First-principles data

Q: What does r2SCAN meta-GGA give for AuRhS2 [R-3m]?
A: The volume per atom is 19.0 A^3/atom.

Q: What does rMS-RPBEl give for InGaNBi [P3m1]?
A: The volume per atom is 22.7 A^3/atom.

Experiment gives HgTl (Pm-3m) a volume of 25.64 Å³/atom (diffraction).
Q: What does PET-OMAD-S (machine-learned potential) give for cubic intermetallic HgTl [Pm3̄m]?
A: The volume per atom is 26.5 A^3/atom.

Q: What does DFT-LDA give for tetragonal B₇NP₆ [I4̄m2]?
A: The volume per atom is 10.5 A^3/atom.

Task: estimate the PET-OMat-S (machine-learned potential) result for tetragonal magnesium platinum phosphide MgPt₅P [P4/mmm].
Answer: volume per atom 15.6 A^3/atom

Task: estimate the r2SCAN meta-GGA result for TiAl [Pmma].
Answer: volume per atom 16.0 A^3/atom

Task: estimate the GFN1-xTB (tight binding) result for trigonal CGe₉Sn₂ [P3m1].
Answer: volume per atom 23.6 A^3/atom

Task: estimate the r2SCAN meta-GGA result for W2Nb [Cmcm] (-2.4% biaxial strain in the (100) plane).
Answer: volume per atom 16.0 A^3/atom

Experiment gives unstrained B2Os (Pmmn) a volume of 9.18 Å³/atom (diffraction).
Q: What does HSEsol give for orthorhombic B₂Os [Pmmn] ((001) plane strained biaxially by -1%)?
A: The volume per atom is 8.8 A^3/atom.

As measured, unstrained BaNb2O6 (P21/c) has a volume of 13.86 Å³/atom (diffraction).
Task: estimate the HSE06 hybrid DFT result for monoclinic barium niobium oxide BaNb₂O₆ [C2/m] (uniaxial strain ε = -2.4% along [001]).
Answer: volume per atom 15.4 A^3/atom

Q: What does DFT (PBEsol) give for monoclinic Al₄N₂PSb [Pm] (uniaxial strain ε = +0.5% along [001])?
A: The volume per atom is 16.1 A^3/atom.

Q: What does r2SCAN meta-GGA give for tetragonal ordered Ge₀.₂₅Si₀.₇₅ [I4̄2d] (uniaxial strain ε = +1.5% along [100])?
A: The volume per atom is 20.9 A^3/atom.

Q: What does DFT (PBEsol) give for hexagonal calcium zinc germanide CaZnGe [P6₃/mmc]?
A: The volume per atom is 21.0 A^3/atom.

Measurements on TiS2 (P-3m1) find a volume of 18.96 Å³/atom (diffraction).
Q: What does r²SCAN+rVV10 give for 1T-TiS2 [P-3m1]?
A: The volume per atom is 19.2 A^3/atom.

Q: What does DFT (PBEsol) give for tetragonal hafnium titanium platinum phosphide HfTi₂Pt₄P₄ [I4̄2m]?
A: The volume per atom is 17.8 A^3/atom.

Q: What does HISS give for CaTiIr2Ge [I-4m2]?
A: The volume per atom is 18.2 A^3/atom.

Task: estimate the r2SCAN meta-GGA result for trigonal intermetallic BaCaZn₂In₂ [P3̄m1].
Answer: volume per atom 27.3 A^3/atom

Q: What does r2SCAN meta-GGA give for orthorhombic intermetallic Sc₄Zn₃CuSn₄ [Imm2]?
A: The volume per atom is 19.5 A^3/atom.

Q: What does EAM (force field) give for orthorhombic intermetallic Cu₂Ni [Cmcm]?
A: The volume per atom is 11.7 A^3/atom.

Q: What does WC give for K2NaAs [F-43m]?
A: The volume per atom is 28.4 A^3/atom.

Task: estimate the SevenNet-l3i5 (machine-learned potential) result for Sc2FeCuCo4C2 [I4/mmm].
Answer: volume per atom 11.3 A^3/atom

Task: estimate the MS0 result for MgLaCu [P4/nmm].
Answer: volume per atom 23.3 A^3/atom

Task: estimate the rev-vdW-DF2 result for orthorhombic intermetallic Ta₄Pd₅Pt [Cmmm].
Answer: volume per atom 16.0 A^3/atom

Q: What does HISS give for Fe2Zn2OTe3 [C222] (remark: doubtful: it relaxed to a cell whose proportions differ from the given one's by over 8%)?
A: The volume per atom is 23.7 A^3/atom.

Task: estimate the rev-vdW-DF2 result for trigonal lead magnesium iodide Pb₂MgI₆ [P3̄1m].
Answer: volume per atom 42.0 A^3/atom

Experiment gives LaNbO4 (C2/c) a volume of 13.85 Å³/atom (diffraction).
Q: What does MACE-MPA-0+D3(BJ) (machine-learned potential) give for LaNbO4 [P21/c]?
A: The volume per atom is 14.2 A^3/atom.

In the lab, unstrained NTi2 (I41/amd) shows a volume of 12.58 Å³/atom (diffraction).
Task: estimate the GFN1-xTB (tight binding) result for δ′-NTi₂ ((001) plane strained biaxially by +1%).
Answer: volume per atom 12.3 A^3/atom

Task: estimate the HSE06 hybrid DFT result for orthorhombic barium zirconium telluride BaZrTe₃ [Cmmm].
Answer: volume per atom 36.0 A^3/atom

Q: What does r²SCAN+D3(BJ) give for tetragonal Cu₃SbTe₄ [I4̄2m]?
A: The volume per atom is 27.3 A^3/atom.

Task: estimate the PET-OMat-S (machine-learned potential) result for trigonal calcium cadmium zinc selenide Ca₂CdZn₃Se₆ [P3m1].
Answer: volume per atom 28.4 A^3/atom

Q: What does HISS+SOC give for orthorhombic tantalum phosphide Ta₃P₅ [Cmcm] ((010) plane strained biaxially by -1.5%)?
A: The volume per atom is 18.0 A^3/atom.

Q: What does HISS give for In3GaAs4 [Pmm2]?
A: The volume per atom is 26.4 A^3/atom.